When the (100) ordered PbSe0.5Te0.5 surface (P4/nmm) (8.9 Å film) is calculated with HSE12, the calculated direct band gap is 1.633 eV. In the lab, bulk PbSe0.5Te0.5 (alloy, Fm-3m) shows a band gap of 0.3 eV (300 K, optical gap).
When the (101) surface of Sr5AgZn4 (P4/mmm) (14.9 Å film) is calculated with HISS, the calculated VBM–CBM gap is 0.00 eV.
When Sr substituting for Ba in BaMgAg2In2 (C2/m) (1 in 4) is calculated with r²SCAN, the density of electronic states g(E) within roughly 0.4 eV on either side of the Fermi level is 0.456 states/eV per atom.
When Al_Zr^{0} in Zr2PtPdAl2 (P-6m2) (36-atom cell, from the pure elements) is calculated with GGA-PBEsol (remark: doubtful), the E_form is 0.76 eV.
We ran r²SCAN on the (11-20) La2RhSe surface (R-3m) (6.2 Å film) and found that its work function φ is 3.01 eV.
When the (100) ScPtPdZn surface (I-4m2) (6.1 Å film) is calculated with PBEsol+DMFT, the largest persistent d-electron local moment in the paramagnet is 0.000 μB, the maximum equal-time d-shell moment is 0.682 μB and the quasiparticle mass enhancement factor m*/mb is 1.001.
We ran r²SCAN on a neutral Co vacancy (site 2 of 7) in Co7Ge2Si2 (P3m1) (33-atom cell) and found that its density of electronic states g(E) within roughly 0.4 eV on either side of the Fermi level is 0.702 states/eV per atom, its spin polarization near the Fermi level is -45.61 %, its total spin magnetic moment of the cell is 21.75 μB and its maximum local spin moment is 1.708 μB.
When AuAl (P4/nmm) is calculated with TASK, the density of electronic states g(E) within roughly 0.2 eV on either side of the Fermi level is 0.234 states/eV per atom and the mean carrier speed at the Fermi energy is 9.063 10⁵ m/s.
When FeBi2F8 (C2/m) is calculated with HLE16, the net spin moment is 0.36 Bohr magnetons per atom.
We ran r²SCANh on In_Ti^{0} in Hf2TiInN (P4/mmm) (30-atom cell) (remark: doubtful) and found that its total spin magnetic moment of the cell is 3 μB and its maximum local spin moment is 0.527 μB.
When S_O (site 3 of 4) in Ba2ZnO3 (C2/c) (1 in 12) is calculated with GGA-PBEsol, the substitution energy is 1.88 eV.
When C substituting for B (site 1 of 2) in Ga2AlB2As5 (Cm) (1 in 12) is calculated with PET-OMat-S+D3(BJ) (machine-learned potential), the substitution energy is 2.60 eV.
When Vac_Ni^{0} (13-fold site) in Ni6In2N (P4/mmm) (36-atom cell) is calculated with r²SCAN+rVV10, the density of electronic states g(E) within roughly 0.4 eV on either side of the Fermi level is 0.716 states/eV per atom.
When Vac_Al^{0} (site 2 of 2) in TaPt12Al3 (P4/mmm) (32-atom cell) is calculated with r²SCAN+SOC, the density of electronic states g(E) within roughly 0.4 eV on either side of the Fermi level is 0.545 states/eV per atom.
We ran GGA-PBEsol on the (100) Sr2HfSnO6 surface (I4/m) (5.7 Å film) and found that its calculated VBM–CBM gap is 2.95 eV.
We ran GGA-PBEsol on the (001) TaNb4Se2S2 surface (C2/m) (13.9 Å film) and found that its density of electronic states g(E) within roughly 0.2 eV on either side of the Fermi level is 0.519 states/eV per atom.
We ran r²SCAN on Ba2HfNbO6 (I4/mmm) and found that its a-axis lattice constant is 5.853 Å and its lattice parameter c is 8.273 Å.
When Vac_Rb^{0} (16-fold site) in Rb5Hg19 (I4/m) (24-atom cell) is calculated with r²SCAN, the average outward breathing displacement of the defect's nearest neighbours is -0.041 Å and the maximum atomic displacement in the host lattice is 0.129 Å.
We ran GGA-PBEsol on BaRh2GeP (I4mm) and found that its compression modulus is 85 GPa.
We ran r²SCAN on antifluorite dimagnesium silicide and found that its cell volume per atom is 21.1 Å³ per atom. Experimentally, Mg2Si (Fm-3m) has a volume of 21.34 Å³/atom (diffraction).
When Ti_Ta in TaMn2Ga (Fm-3m) (1 in 8) is calculated with GGA-PBEsol, the density of electronic states g(E) within roughly 0.4 eV on either side of the Fermi level is 0.757 states/eV per atom, the spin polarization near the Fermi level is -75.74 %, the total spin magnetic moment of the cell is 16.71 μB and the maximum local spin moment is 1.276 μB.
We ran mBEEF on Cs2Pb2I3Br3 (Pmc21) and found that its calculated VBM–CBM gap is 3.11 eV. When Cs2Pb2I3Br3 (alloy, Pnma) is measured, the band gap is 2.17 eV (film, 295 K, optical absorption).
We ran GGA-PBEsol on W_Sr (site 1 of 2) in LiSr3Ru2O9 (P-3) (1 in 9) (remark: doubtful: the cell's symmetry or starting geometry may have kept it from a lower structure) and found that its substitution energy is 4.39 eV.
When Al5As3PSb (Cm) is calculated with GGA-PBEsol, the cell volume per atom is 23.5 Å³ per atom.